tetragonal TlInF3 (I4/mmm) by PET-OMAD-S (machine-learned potential) => V/N 18.5 A^3/atom
cubic MgZrRhZn (F-43m) by MACE-MPA-0 (machine-learned potential) => V/N 17.3 A^3/atom
W2S3Te (Cm) by rVV10 => V/N 20.7 A^3/atom
Mn2Rh3Ge (P-3m1) by MACE-MPA-0 (machine-learned potential) => V/N 14.1 A^3/atom
cubic MgYCu2 (Fm-3m) by r2SCAN meta-GGA => V/N 18.1 A^3/atom
monoclinic YCuSTe (P2_1/c) by r2SCAN meta-GGA => V/N 21.7 A^3/atom
tetragonal HfPt6Al (P4/mmm) by SevenNet-l3i5 (machine-learned potential) => V/N 15.8 A^3/atom
orthorhombic platinum monosilicide (Pnma) by MACE-MPA-0 (machine-learned potential) => V/N 15.2 A^3/atom [experiment: volume = 14.95 Å³/atom (diffraction)]
rhombohedral NiCu2Sn4 (R-3m) by r2SCAN meta-GGA => V/N 19.4 A^3/atom
rhombohedral Bi2S2Te (R3m) by r2SCAN+D3(BJ) => V/N 28.7 A^3/atom
monoclinic CoFe3PtNi3 (Cm) by r2SCAN meta-GGA => V/N 11.8 A^3/atom
trigonal BaSr2FeSn2O9 (P-3m1) by HSE06 hybrid DFT => V/N 13.0 A^3/atom
SrMg5O6 (C2/m) by r2SCAN meta-GGA => V/N 10.7 A^3/atom
monoclinic LaAuAl2 (C2/m) by r2SCAN meta-GGA => V/N 22.6 A^3/atom
tetragonal Ag8Sn (I4/mmm) by GGA-PBEsol => V/N 17.3 A^3/atom
rhombohedral Fr2HCl (R-3m) by PET-MAD-S 1.6 (machine-learned potential) => V/N 37.5 A^3/atom